{"compound": "HfZr2Ni3Al3", "space_group": "Amm2", "system": "ε_biax = +1.5% in the (001) plane", "method": "MACE-MPA-0 (machine-learned potential)", "V/N [Å³ per atom]": 16}
{"compound": "ordered W0.75Mo0.25Si2", "space_group": "Cmmm", "method": "DFT-PBE", "V/N [Å³ per atom]": 14}
{"compound": "SbS2", "space_group": "C2/c", "method": "DFT-PBEsol", "V/N [Å³ per atom]": 23}
{"compound": "RbGaOSe", "space_group": "Pmm2", "method": "DFT-PBEsol", "V/N [Å³ per atom]": 23}
{"compound": "C", "space_group": "Fd-3m", "system": "at 4 GPa", "method": "LCBOP (force field)", "V/N [Å³ per atom]": 6, "experiment": "C (Fd-3m) at ambient pressure: volume = 5.67 Å³/atom (293 K, diffraction)"}
{"compound": "Ti3V3Al2C4", "space_group": "P3m1", "method": "DFT-PBE", "V/N [Å³ per atom]": 12}
{"compound": "SrCuHfO4", "space_group": "I4mm", "method": "AM05", "V/N [Å³ per atom]": 12}
{"compound": "Ti3Ni2Al4", "space_group": "C222", "method": "EAM (force field)", "remark": "doubtful: it relaxed to a cell whose proportions differ from the given one's by over 8%", "V/N [Å³ per atom]": 16}
{"compound": "NiNbS4", "space_group": "P-6m2", "system": "ε_biax = +2.4% in the (0001) plane", "method": "PBE+D3(BJ)", "V/N [Å³ per atom]": 18}
{"compound": "Fe3Co3Si2", "space_group": "R3m", "method": "DFT (LDA)", "V/N [Å³ per atom]": 10}
{"compound": "LiTaO3", "space_group": "P4/mbm", "method": "CHGNet 0.3.0 (machine-learned potential)", "V/N [Å³ per atom]": 12, "experiment": "LiTaO3 (R3c): volume = 10.57 Å³/atom (293 K, diffraction)"}
{"compound": "beta-quartz silicon(IV) oxide", "method": "DFT (LDA)", "V/N [Å³ per atom]": 13, "experiment": "volume = 13.23 Å³/atom (diffraction)"}
{"compound": "chalcopyrite AgGaS2", "space_group": "I-42d", "method": "DFT-r2SCAN", "V/N [Å³ per atom]": 21, "experiment": "volume = 21.15 Å³/atom (diffraction)"}
{"compound": "copper disulphide", "space_group": "Pnnm", "method": "DFT-PBE", "V/N [Å³ per atom]": 17, "experiment": "CuS2 (P21): volume = 15.50 Å³/atom (293 K, diffraction)"}
{"compound": "ErCrC4", "space_group": "Pbam", "method": "DFT-PBE", "V/N [Å³ per atom]": 10}
{"compound": "Zr4GeSb7", "space_group": "Pm", "system": "-1.6% biaxial strain in the (001) plane", "method": "PET-MAD-S 1.6 (machine-learned potential)", "V/N [Å³ per atom]": 23}
{"compound": "Hf3ZrO8", "space_group": "P-4m2", "method": "PET-OMat-S (machine-learned potential)", "V/N [Å³ per atom]": 11}
{"compound": "In5PAs2Sb2", "space_group": "R3m", "method": "DFT-PBEsol", "V/N [Å³ per atom]": 30}
{"compound": "NbTi3O8", "space_group": "Pmm2", "system": "ε_biax = +1.2% in the (010) plane", "method": "DFT-PBE", "V/N [Å³ per atom]": 18}
{"compound": "Co2Al3", "space_group": "R-3m", "method": "EAM (force field)", "remark": "doubtful: it relaxed to a cell whose proportions differ from the given one's by over 8%", "V/N [Å³ per atom]": 14}
{"compound": "AuInSn", "space_group": "Cm", "method": "DFT-PBEsol", "V/N [Å³ per atom]": 24}
{"compound": "NaZnHBr2", "space_group": "Pmmm", "system": "external pressure of 15 GPa", "method": "MACE-MPA-0 (machine-learned potential)", "V/N [Å³ per atom]": 16}
{"compound": "LuGaO3", "space_group": "P6_3/mmc", "system": "ε_biax = +0.5% in the (0001) plane", "method": "TPSS", "remark": "doubtful", "V/N [Å³ per atom]": 12}
{"compound": "Pb2ZrTiO6", "space_group": "Pmm2", "system": "+3.6% biaxial strain in the (001) plane", "method": "DFT-PBE", "V/N [Å³ per atom]": 15}
{"compound": "CaZn5O6", "space_group": "Cm", "method": "DFT-PBE", "V/N [Å³ per atom]": 13}
{"compound": "TaMoCo6", "space_group": "P4/mmm", "method": "DFT-r2SCAN", "V/N [Å³ per atom]": 11}
{"compound": "VMn", "space_group": "Pm-3m", "method": "CHGNet 0.3.0 (machine-learned potential)", "V/N [Å³ per atom]": 12, "experiment": "volume = 12.19 Å³/atom (diffraction)"}
{"compound": "Mn2CoO3", "space_group": "Immm", "system": "ε_biax = -1.6% in the (001) plane", "method": "DFT-PBEsol", "V/N [Å³ per atom]": 10}
{"compound": "Cd3SeTe2", "space_group": "P3m1", "system": "P3m1 order with 33% unlike pairs", "method": "DFT-PBEsol", "V/N [Å³ per atom]": 32}
{"compound": "NbWS3Se", "space_group": "P3m1", "method": "GFN1-xTB (tight binding)", "V/N [Å³ per atom]": 17}
{"compound": "Mn2IrCo", "space_group": "C2/m", "system": "ε_biax = +2% in the (001) plane", "method": "PET-OMat-S (machine-learned potential)", "remark": "not the ground state", "V/N [Å³ per atom]": 12}
{"compound": "ordered Ge0.25Si0.75O2", "space_group": "C2/m", "system": "ε_biax = +0.8% in the (001) plane", "method": "rigid-ion Morse (force field)", "V/N [Å³ per atom]": 9}